Simulation summary

rev-vdW-DF2 gives a two-dimensional crystal of orthorhombic GeSe (1-layer) a computed VBM–CBM gap of 1.15 eV. In the lab, GeSe (Pnma) shows a band gap of 1.26 eV (nanostructure, 4 layers, diffuse reflectance).

PBE predicts that triclinic K2AgAuO4 (#2) has a bulk elastic modulus of 60 GPa.

PBE predicts that Cu3Au-type La3In (111) (5.9 Å slab) has a density of electronic states g(E) within roughly 0.2 eV on either side of the Fermi level of 1.388 states/eV per atom.

PBE gives the (100) surface of BaAl4 (I4/mmm) (11.3 Å film) a density of electronic states g(E) within roughly 0.2 eV on either side of the Fermi level of 0.434 states/eV per atom.

optB86b-vdW predicts that a neutral S vacancy (next to 3 Nb) in hexagonal NbWS4 (#187) (supercell size: 24 atoms) has a density of electronic states g(E) within roughly 0.4 eV on either side of the Fermi level of 0.292 states/eV per atom.

PBE gives orthorhombic HfZrN (010) (#65) (3.8 Å slab) a γ_surf of 2.03 J/m2.

PBEsol predicts that orthorhombic VNbO4 (100) (#44) (6.0 Å slab) has a density of electronic states g(E) within roughly 0.2 eV on either side of the Fermi level of 0.352 states/eV per atom, a spin polarization ratio near the Fermi energy of 98.31 % and a maximum spin magnetic moment on a single atom of 1.589 μ_B.

r²SCANh predicts that neutral interstitial O in rhombohedral Al2NP (#160) (biaxially strained by -1.5% in the (0001) plane (ordered-cell indices), supercell of 28 atoms) has a computed max. energy gap near EF of 0.500 eV and a computed electronic gap between occupied and empty levels of 0.500 eV.

PBEsol gives monoclinic Ti2SiGe (#12) a density of electronic states g(E) within roughly 0.2 eV on either side of the Fermi level of 0.512 states/eV per atom and a mean carrier speed at the Fermi energy of 3.534 10⁵ m/s.

BLYP gives S at the O position in tetragonal CsO2 (#139) (-2% biaxial strain in the (001) plane, 1/16 doping) (remark: doubtful: it includes the strain energy of another functional's geometry) a substitution energy of -0.09 eV.

r2SCAN predicts that the (10-11) surface of TiO (P-62m) (7.1 Å film) (remark: doubtful: it includes the strain energy of another functional's geometry) has a γ_surf of 1.74 J/m2.

LDA predicts that a (11-20) film of YB2 (about 10 Å thick, with Al for the outermost Y) has a density of electronic states g(E) within roughly 0.2 eV on either side of the Fermi level of 0.355 states/eV per atom.